DFT results

HfZr7Pt2Cu2 [Cm] by MACE-MPA-0 (machine-learned potential) → ΔHf -0.45 eV/atom
Li2CdSiTe2Se2 [C2] by PBEsol → ΔHf -0.64 eV/atom
Mg2ScZn [P4mm, #99] by MACE-MPA-0 (machine-learned potential) → ΔHf -0.14 eV/atom
AsGa2In3Sb4 [Imm2, #44] by BEEF-vdW (remark: doubtful: it includes the strain energy of another functional's geometry) → ΔHf -0.12 eV/atom
spinel cadmium aluminate [Fd-3m, #227] by SCAN+rVV10 → ΔHf -2.81 eV/atom; vs experimental value: formation enthalpy -1917 kJ/mol, or -2.838 eV/atom (298 K, Kubaschewski's thermochemical tables)
AgInTe3Zn [Cm, #8] by HSE06 → ΔHf -0.47 eV/atom
Mo2S8SnV [Imm2, #44] by r2SCAN-L (remark: doubtful: it includes the strain energy of another functional's geometry) → ΔHf -0.70 eV/atom
N8NbTa7 [P-6m2, #187] by PET-OMat-S (machine-learned potential) → ΔHf -1.10 eV/atom
Ti2MoCu [Fm-3m] by LDA (remark: doubtful: it includes the strain energy of another functional's geometry) → ΔHf -0.12 eV/atom
GaHf4InN2 [P-6m2, #187] by MS-B86bl (remark: doubtful: it includes the strain energy of another functional's geometry) → ΔHf -1.06 eV/atom
O12Se4TeTi [P-1, #2] by MACE-MPA-0 (machine-learned potential) → ΔHf -1.33 eV/atom
Nb3Ta4 [P6/mmm, #191] by r2SCAN → ΔHf 0.14 eV/atom
InLa4MgPt4 [P4/m, #83] by PBEsol → ΔHf -0.98 eV/atom
N4OSc6 [C2/m, #12] by OFR2 → ΔHf -2.19 eV/atom
SrCaPdNiAs4 [P1] by HSE06 (remark: doubtful: it includes the strain energy of another functional's geometry) → ΔHf -0.80 eV/atom
InPd2SiSr [P4/nmm, #129] by HSE06 (remark: doubtful: it includes the strain energy of another functional's geometry) → ΔHf -0.81 eV/atom